Simulation summary

formula  symmetry  system  method  result  observed
Mn<sub>4</sub>WHf  F-43m, no. 216  +4.5% uniaxial strain along [111]  r2SCAN  cell length a 6.804 angstrom; ρ<sub>calc</sub> 12.30 g/cc; average nearest-neighbour interatomic distance 2.499 angstrom; shortest Hf nearest-neighbour distance 2.759 angstrom; distance from Hf to its farthest first-shell neighbor 2.996 angstrom; average lateral strain -1.410 %  -
SnCuO<sub>2</sub>  C2/m, no. 12  -  r2SCAN+D3(BJ)  cell length a 10.66 angstrom; lattice parameter b 5.319 angstrom; lattice parameter c 5.403 angstrom; ρ<sub>calc</sub> 5.390 g/cc; average nearest-neighbour interatomic distance 2.004 angstrom; lattice angle β of the conventional cell 120.5 °  -
SnZrTe<sub>4</sub>  Cmc2<sub>1</sub>, no. 36  +1.5% uniaxial strain along [010]  HSE06+D3  cell length a 4.052 angstrom; lattice parameter b 16.87 angstrom; lattice parameter c 11.34 angstrom; ρ<sub>calc</sub> 6.174 g/cc; average nearest-neighbour interatomic distance 2.815 angstrom; shortest Te nearest-neighbour distance 2.715 angstrom  -
SnInCu<sub>2</sub>  Pmmn, no. 59  started as Pmmn  r2SCAN  cell length a 4.117 angstrom; lattice parameter b 5.031 angstrom; lattice parameter c 7.133 angstrom; ρ<sub>calc</sub> 8.106 g/cc; average nearest-neighbour interatomic distance 2.592 angstrom; minimum Sn–neighbor distance d<sub>min</sub> 2.665 angstrom  -
AgCuPt<sub>2</sub>Mn<sub>4</sub>  C222, no. 21  -  PBEsol  cell length a 5.302 angstrom; lattice parameter b 7.739 angstrom; lattice parameter c 5.314 angstrom; ρ<sub>calc</sub> 11.90 g/cc; average nearest-neighbour interatomic distance 2.619 angstrom; shortest Ag nearest-neighbour distance 2.651 angstrom  -
WTa<sub>2</sub>N<sub>3</sub>  P3, no. 143  -  r2SCAN  cell length a 5.188 angstrom; lattice parameter c 5.797 angstrom; ρ<sub>calc</sub> 14.45 g/cc; average nearest-neighbour interatomic distance 2.064 angstrom; shortest N nearest-neighbour distance 2.001 angstrom; distance from N to its farthest first-shell neighbor 2.177 angstrom  -
C<sub>22</sub>H<sub>12</sub>N<sub>2</sub>O<sub>2</sub>S  P-1, no. 2  -  rVV10  cell length a 7.109 angstrom; lattice parameter b 10.51 angstrom; lattice parameter c 10.60 angstrom; ρ<sub>calc</sub> 1.581 g/cc; average nearest-neighbour interatomic distance 1.207 angstrom; shortest H nearest-neighbour distance 1.082 angstrom  a = 7.175, b = 10.612, c = 10.682 Å (173.1 K, X-ray diffraction, on the paper's own axes)
CdPbSTe  R3m, no. 160  at 1.5 GPa  HSE06  cell length a 4.218 angstrom; lattice parameter c 41.14 angstrom; ρ<sub>calc</sub> 7.535 g/cc; average nearest-neighbour interatomic distance 2.924 angstrom; shortest Cd nearest-neighbour distance 2.787 angstrom; distance from Cd to its farthest first-shell neighbor 3.016 angstrom  -